Computed values

At the BLYP level, tetragonal Cd2Te3Zn [I-4m2, no. 119] (under 3 GPa) shows a theoretical direct gap Eg,dir of 0.663 eV.
At the PBE level, WMoCo6 [P-6m2] (at 10 GPa) shows a DOS near EF (about ±0.2 eV) of 0.773 states/eV per atom, a spin polarization near EF of -1.83 % and a maximum spin magnetic moment on a single atom of 0.301 μB.
According to rev-vdW-DF2, hexagonal ReS4W [P-6m2, no. 187] (under 1.5 GPa) has an atomic volume of 17.2 Å^3/atom.
At the PBEsol level, a free-standing 2D crystal of PtSe2 (keeping the ZrSe2 lattice) shows a lowest Γ-point phonon frequency excluding acoustic modes (imaginary reported as negative) of 177.3 cm^-1.
At the LDA level, CeTi2Ga2Sb [P4mm] (at 2 GPa) shows a magnetization M of 0.12 μB per atom.
According to PBEsol, orthorhombic CoPb3S4 [Cmmm, no. 65] (remark: not the ground state) has a ρ_calc of 7.615 g/cm³, a mean NN distance of 2.652 Å, a lattice parameter a of 7.928 Å, a unit-cell parameter b of 11.15 Å, a unit-cell edge length c of 3.990 Å and an average Co-site bond length (6 nearest neighbors) of 2.548 Å.
At the PBEsol level, hexagonal B4CeIr6Y [P6/mmm, no. 191] shows an atomic volume of 13.3 Å^3/atom.
At the LDA level, rhombohedral FeNiOS [R3m, no. 160] (remark: doubtful) shows a DOS near EF (about ±0.2 eV) of 0.600 states/eV per atom, a ⟨vF⟩ of 1.764 10⁵ m/s, a spin polarization near EF of -36.30 % and a maximum spin magnetic moment on a single atom of 3.064 μB.
According to LDA, cubic Al2Ni [Fm-3m, no. 225] (keeping the RhAl2 lattice) has a DOS near EF (about ±0.2 eV) of 0.457 states/eV per atom, a ⟨vF⟩ of 8.725 10⁵ m/s and a maximum spin magnetic moment on a single atom of 0.000 μB.
According to PBEsol, Ga3AlN4 [P-43m] (+1.6% biaxial strain in the (001) plane, other dimensions held) has a theoretical band gap of 2.05 eV. Experiment gives Al0.25Ga0.75N (alloy) an optical gap of 4.2 eV (film, nanostructure, 10 K, approximate absorption edge, waveguide layer in GaN quantum dot heterostructure, photoluminescence excitation).
At the PBEsol level, ScNbO4 [P-4m2] (remark: without LO-TO splitting) shows a highest Γ-point phonon frequency of 659 cm^-1.
At the PBEsol level, In2AlP2As [P3m1] (remark: without LO-TO splitting) shows a highest Γ-point phonon frequency of 370 cm^-1.
At the PBE level, SnGe5N8 [R-3m] (+2% uniaxial strain along [1-100], other dimensions held) shows a theoretical direct gap Eg,dir of 0.824 eV.
According to r2SCAN+D4, cubic Mg3O4Zn [Pm-3m, no. 221] has a relative energy vs. the P4/mmm polymorph of -1.55 meV/atom.
According to LDA, GaAlAs2 [P3m1] has an atomic volume of 22.3 Å^3/atom.
According to PBEsol, trigonal CdS5Zn4 [P3m1, no. 156] has a lattice parameter a of 3.839 Å, a unit-cell edge length c of 31.77 Å, a ρ_calc of 4.375 g/cm³ and a mean NN distance of 2.337 Å.
At the PBE level, trigonal Hf2O9Pb3Zr [P-3m1, no. 164] shows an E_form of -2.53 eV/atom.
According to PBE, rhombohedral C2CrTa [R-3m, no. 166] has an atomic volume of 10.1 Å^3/atom.
At the PBEsol level, tetragonal Cr2MnO4 [I4_1md, no. 109] (biaxially strained by +3% in the (100) plane) (remark: doubtful) shows a strain-induced change in total energy of 14.46 meV/atom.
According to PBE+D3, monoclinic GaSbSe2Te [Cm, no. 8] (biaxially strained by +1% in the (100) plane) (remark: doubtful) has a DOS near EF (about ±0.2 eV) of 0.165 states/eV per atom.
At the MACE-MPA-0 (machine-learned potential) level, cubic Li3Pb [Fm-3m, no. 225] shows a lowest Γ-point phonon frequency excluding acoustic modes (imaginary reported as negative) of 178.9 cm^-1.
At the PET-OMAD-S (machine-learned potential) level, trigonal CdHg3S3Se3Zn2 [P31m, no. 157] shows a lowest Γ-point phonon frequency excluding acoustic modes (imaginary reported as negative) of 31.55 cm^-1.
According to MACE-MPA-0 (machine-learned potential), WMo5Cr2N8 [Cm] (remark: doubtful) has an E_form of -0.38 eV/atom.
At the PBEsol level, HfTiN2 [P4/mmm] (-0.8% uniaxial strain along [110]) (remark: without LO-TO splitting) shows a highest Γ-point phonon frequency of 602 cm^-1.
At the PBE level, LiVC2O6 [R32] shows a magnetization M of 0.20 μB per atom.
At the SevenNet-0+D3(BJ) (machine-learned potential) level, tetragonal BaHf2O6Sr [P4/mmm, no. 123] shows an atomic volume of 14.3 Å^3/atom.
At the PBE level, orthorhombic NiPt [Pmmn, no. 59] shows a DOS near EF (about ±0.2 eV) of 1.444 states/eV per atom, a spin polarization near EF of -62.35 % and a maximum spin magnetic moment on a single atom of 0.792 μB. Experimentally, Ni0.5Pt0.5 (alloy, Fm-3m) has an ordered moment of 0.28 μB (for Ni, magnetic diffuse neutron scattering).
At the WC level, rhombohedral Al2BiLaO6 [R32, no. 155] (biaxially strained by -0.75% in the (0001) plane) shows a theoretical band gap of 2.58 eV.
According to PBE+D3(BJ), trigonal NbSSe [P-3m1, no. 164] has a ΔE vs. P3m1 order of 4.603 meV/atom.
At the MACE-MPA-0 (machine-learned potential) level, tetragonal NbO4 [P4/mcc, no. 124] shows a highest phonon frequency at q = 0 for the cell used in the calculation of 499.8 cm^-1.
According to PBE, anti-CdCl2-type Cs2O [R-3m] (-1.2% biaxial strain in the (0001) plane) has a me* of 0.45 m₀.
According to PBE, monoclinic Ge5Si3 [Pm, no. 6] (biaxially strained by -1% in the (010) plane) has an atomic volume of 22.2 Å^3/atom.